Simulation summary

r²SCAN0 run on BaSr4Ca11O16 [I4/mmm] finished: D_calc = 4.10 g cm⁻³, formation energy ΔEcp relative to the most competing phases = 61 meV per atom
HSE06, as a correction to r²SCAN+rVV10 run on beta-lithium beryllium silicate (0 1 0) finished: IP (HSE06) = 7.90 eV, E_vac − EC (HSE06) = -0.20 eV
DFT-HSE06 run on orthorhombic indium(II) sulfide [Pnnm] finished: computed smallest direct band-gap energy Eg,dir = 2.42 eV, computed band-gap energy (incl. SOC) = 1.81 eV; vs measured: smallest direct gap 2.58 eV (orthorhombic, single crystal, 10 K, optical absorption), band gap 1.9 eV (single crystal, 300 K, optical measurements)
DFT-r2SCAN run on Al3Ni2La [P6/mmm] finished: G = 64 GPa, E = 161 GPa
DFT-r2SCAN run on CrFe2Ge (2 1 1) [Fm-3m] finished: surface energy γ = 1.9 J/m^2
DFT-r2SCAN run on RuFe (1 0 1) [Pm-3m] finished: work function Φ = 4.7 eV
r²SCAN+rVV10 run on Ga3Cu2Y (11-20) [P6/mmm] finished: work function Φ = 4.4 eV
r²SCAN+rVV10 run on Ruddlesden–Popper Zr2Ba3O7 finished: elongation of the equilibrium crystal shape = 1, degree of flatness of the equilibrium particle shape = 1.532, Wulff area ratio A_{hkl}/A_total for the dominant form = 43 %, Wulff-averaged surface energy = 1.05 J/m^2, formation energy at a particle size of 5 nm = -3.398 eV atom⁻¹, Wulff shape sphericity Ψ = 0.87
RPBE run on PdRhB [Fdd2] finished: Ead of H using RPBE = -0.337 eV, adsorption energy of CO calculated with the RPBE functional = -1.38 eV, RPBE adsorption energy difference ΔE_H − ΔE_CO = 1.04 eV
DFT-r2SCAN run on Mo2TiC2 [C2/c] finished: computed Eg = 0.0 eV
DFT-HSE06 run on Sn3In4O12 [P-1] finished: computed smallest direct band-gap energy Eg,dir = 2.87 eV; vs measured: Sn3In4O12 (R-3): optical gap 3.5 eV (rough estimate from transmission spectrum, degenerate n-type sputtered film, optical transmission)
evGW0 from r²SCAN run on LiLaC2N4 [P21/m] finished: minimum direct band gap (evGW0) = 5.66 eV